According to DFT (r2SCAN), CGeNb3 (space group Cmcm) has a crystal density of 8.17 g cm⁻³, an energy relative to the most stable decomposition products of -16 meV atom⁻¹, a cohesive energy of 6.79 eV per atom and a density of states at the Fermi level of 0.45 per eV per atom.
According to DFT (r2SCAN), the Ti-Co-Ru-Ga compound TiCoRuGa (space group F-43m) has a crystal density of 8.89 g cm⁻³, an energy relative to the most stable decomposition products of -2 meV atom⁻¹, a cohesive energy of 5.22 eV per atom and a density of states at the Fermi level of 0.06 per eV per atom.
According to DFT (r2SCAN), TaV5C4 (tantalum vanadium carbide) (space group C2/m) has a shear modulus of 123 GPa and a Young modulus of 315 GPa.
According to DD-r2SCANH with spin-orbit coupling, Zn3WN4 (zinc tungsten nitride) (space group Pmn21) has a DD-r2SCANH minimum direct gap minus fundamental gap of 0.20 eV.
At the hybrid DFT (HSE06) level, MgNbO4 (magnesium niobium oxide) (space group P-1) shows a calculated minimum vertical gap between the valence and conduction bands of 4.64 eV.
At the DFT (r2SCAN) level, the (0001) facet of Sr9Ge5 (strontium germanide) (space group P63/m) shows a molecular CH4 adsorption energy (DFT, r2SCAN) of -0.12 eV.
According to DFT (r2SCAN), the (1 1 3) facet of Nb3NiSi3 (niobium nickel silicide) (space group C2/m) (NM calculation) has a WF of 4.6 eV.
According to DFT (r2SCAN), the (10-12) facet of Ti-Au-Al compound TiAuAl (space group P63/mmc) has a specific surface energy of 1.5 J/m^2.
At the the study of a defect (r2SCAN, against HSE06's band edges) level, Bi on S's site in Cu2InAlSeS3 (space group P1) shows a defect formation energy (DFE) with E_F at the center of the band gap, under defect-favoring growth conditions of 2.04 eV and a mid-gap defect formation energy minimised over sites and allowed chemical potentials of 2.04 eV.
According to hybrid DFT (HSE06), Cu2MgSe3SiTe (space group Pmn21) has a calculated minimum vertical gap between the valence and conduction bands of 1.79 eV, a bandgap calculated with spin–orbit coupling (SOC) of 1.73 eV, a crystal density of 4.78 g cm⁻³ and an energy relative to the most stable decomposition products of 28 meV atom⁻¹.
According to r2SCAN+rVV10, Ba2PdO3 (barium palladium oxide) (space group Immm) has a magnetic moment per atom of 0.0 μ_B/atom.
At the r2SCAN+U level, SrCu2O3 (strontium copper oxide) (space group Cmmm) shows a shear modulus of 52 GPa and a Young modulus of 134 GPa.
At the r2SCANh level, Be8Cd8O15S (space group C2) shows a calculated VBM–CBM gap of 2.3 eV.
At the PBEsol ΔSCF, scaled to measurement level, Lu2MgS4 (lutetium magnesium sulfide) (space group Fd-3m) shows an estimated energy of the first Ce³⁺ 4f–5d absorption band of 2.49 eV.
According to r2SCAN+rVV10, the nitrogen interstitial (N_i) in BiIn3Te4 (bismuth indium telluride) (space group I4/mmm) has a N binding energy (one added atom) of -1.72 eV, a relaxation volume of one N interstitial of 8.8 Å^3 and a net cell magnetic moment change ΔM for one added N atom of 0.00 μB.
According to hybrid DFT (HSE06), CuC6N5H4 (space group P-1) has a calculated minimum vertical gap between the valence and conduction bands of 3.07 eV.
At the DFT (r2SCAN) level, RbHoO2 (space group R-3m) shows a crystal density of 6.98 g cm⁻³ and an energy relative to the most stable decomposition products of -110 meV atom⁻¹.
At the DFT (r2SCAN) level, the (2 1 1) facet of Ni-Pt compound NiPt8 (space group I4/mmm) shows a specific surface energy of 1.9 J/m^2.
At the r2SCAN+rVV10 level, As2PSr (space group C2/m) shows a bulk modulus K of 49 GPa.
According to DFT (r2SCAN), the (11-24) surface of CeAuGe (space group P63mc) has a specific surface energy of 1.1 J/m^2.
At the HSEsol level, BiGa15Te8Se32 (space group I-4) shows a calculated VBM–CBM gap of 1.8 eV.
According to r2SCAN+rVV10, CsSbSnTe3 (space group P21/m) has a formation energy of -0.5 eV per atom.
At the r2SCANh level, AgAuS3Te (space group P21/c) shows a magnetic moment per atom of 0.0 μ_B/atom.
According to r2SCAN+rVV10, Ruddlesden-Popper Fe2O6Sr3 (space group I4/mmm) has an elongation of the equilibrium crystal habit of 1, a Wulff shape flatness of 1.16, a percentage area of the main crystallographic form in the equilibrium habit of 34 %, a weighted surface energy of the Wulff shape of 1.067 J/m^2, a formation energy at a particle size of 5 nm of -2.459 eV per atom and a sphericity of the equilibrium crystal shape of 0.91.